DFT results

Within r²SCAN, a (100)-oriented SnCuAg₂Se₄ surface [I4̄] (11.7 Å film) is found to have a mean distance to the nearest neighbour of 2.462 Å, a distance between the film's outermost nuclei of 12.28 Å and a shortest distance between two atoms of 2.381 Å.
Within HSE, a (010)-oriented ordered Hg₀.₅Zn₀.₅S surface [Cm] (5.9 Å film) is found to have a mean distance to the nearest neighbour of 2.348 Å, a distance between the film's outermost nuclei of 4.379 Å and a shortest distance between two atoms of 2.264 Å.
A tellurium dopant on an arsenic site (next to 3 Al and 1 In) in Al₃In₄As₇ [Imm2] (1 in 14) was studied in r²SCAN, where its calculated widest gap near the Fermi level equals 0.582 eV and its calculated gap between filled and empty levels equals 0.000 eV.
Ga₂AlIn₃As₃Sb₃ [P31m] was studied in GGA-PBEsol, where its shear modulus (Hill average) equals 26.90 GPa, its Young's modulus (Hill average) equals 69.13 GPa, its highest zone-centre vibration of the computed cell equals 331.3 cm⁻¹, its energy of mixing from InGaAsSb and InAlAsSb in the P3m1 structure equals 0.761 meV/atom, its Poisson's ratio (Hill average) equals 0.285 and its Vickers hardness (empirical estimate) equals 4.062 GPa.
WMoGe4 [P4/mmm] was studied in GGA-PBEsol, where its density of states within about 0.2 eV of the Fermi level equals 0.268 states/eV per atom.
Within r2SCAN+rVV10, a (100)-oriented Cr₇V surface [I4/mmm] (8.0 Å film) is found to have a surface energy of 3.86 J/m2.
Within PET-OMat-S (machine-learned potential), antiferroelectric NaCN [Pmmn] is found to have a volume of 16.7 Å³/atom.
Within GGA-PBEsol, the (010) surface of Pd8AuIn2 [Immm] (10.6 Å film) is found to have a work function of 5.04 eV.
Sr7Ag3 [P63mc] was studied in HSE, where its density of states within about 0.4 eV of the Fermi level equals 0.729 states/eV per atom.
A phosphorus dopant on a tellurium site (4-fold site) in Zr₄BTe₄ [C2/m] (1 in 12) was studied in HSE, where its substitution energy equals 0.67 eV.
Within DFT-LDA, a neutral Pt vacancy (site 2 of 4) in Ca2MgPt7P3 [I-4m2] (26-atom cell) is found to have a density of states within about 0.4 eV of the Fermi level of 0.351 states/eV per atom.
A gallium dopant on an aluminum site in AlPtRhHf [I4̄m2] (1 in 8) was studied in r2SCAN+D3(BJ)-ATM+SOC, where its density of states within about 0.4 eV of the Fermi level equals 0.267 states/eV per atom.
CoPtNi2 [P4mm] was studied in PBEsol+DMFT, where its largest lasting moment of a d shell in the paramagnet equals 1.229 μB, its largest instantaneous moment of a d shell equals 1.753 μB and its mass enhancement of the quasiparticles equals 2.600.
Within GGA-PBEsol, a neutral aluminum-on-titanium antisite in Al₂Ti₆N [P3̄m1] (27-atom cell, from the pure elements) is found to have a defect formation energy of 0.29 eV.
A tantalum dopant on a niobium site (next to 3 C) in Al₂Nb₄CN [P3̄m1] (1 in 16) was studied in r²SCAN, where its lattice constant a equals 3.042 Å, its lattice constant c equals 14.19 Å, its mean distance from the doped site to its 3 nearest neighbours equals 2.154 Å and its change in volume per atom equals -0.091 %.
a (101̄0)-oriented PdMnS₂ surface [R3̄m] (5.4 Å film) was studied in HSE (remark: doubtful), where its work function equals 5.56 eV.
Ni₂CuAgRu₂ [Pm] was studied in r²SCAN, where its density of states within about 0.4 eV of the Fermi level equals 0.862 states/eV per atom, its spin polarisation near the Fermi level equals -13.16 % and its largest spin moment on one atom equals 1.451 μB.
Within PET-OMat-S (machine-learned potential), CuAg3Si2Se6 [P1] is found to have an energy of formation of -0.24 eV/atom.
Experiment gives Al2O3 (C2/m) a volume of 9.37 Å³/atom (diffraction). theta-Al₂O₃ was studied in GGA-PBEsol, where its volume equals 9.4 Å³/atom.
Within HSE, YAgZrS4 [Imma] is found to have a lattice constant a of 7.608 Å, a lattice constant b of 7.905 Å, a lattice constant c of 11.03 Å, a density of 4.167 g/cm³, a mean distance to the nearest neighbour of 2.581 Å and a mean distance from Zr to its 6 nearest neighbours of 2.577 Å.
a (101̄0)-oriented Ag₂Au₇ surface [P3̄1m] (8.6 Å film) was studied in GGA-PBEsol, where its surface energy equals 1.19 J/m2.
Within r²SCAN, Fe2NiP [I-4] is found to have a density of states within about 0.4 eV of the Fermi level of 0.618 states/eV per atom, a spin polarisation near the Fermi level of -46.75 % and a largest spin moment on one atom of 2.750 μB.
A freestanding sheet of 2H-WS₂ [P6₃/mmc] (2 layers) was studied in rev-vdW-DF2, where its cleavage energy equals 0.38 J/m2.
Within GGA-PBEsol, CsS₃ [P1̄] is found to have an energy of formation of -0.60 eV/atom.